DFT results

cubic pyrochlore calcium pyroniobate; r²SCAN+rVV10; cell volume per atom 13 Å³ per atom; vs measured: volume = 12.56 Å³/atom (diffraction)
VY7Lu8O24 in P-3m1; r²SCAN0; cell volume per atom 14 Å³ per atom
ZrGeSb in P4/nmm; r²SCAN+rVV10; cell volume per atom 21 Å³ per atom
Ti4Bi2NaKO12 in Amm2; r2SCAN; cell volume per atom 13 Å³ per atom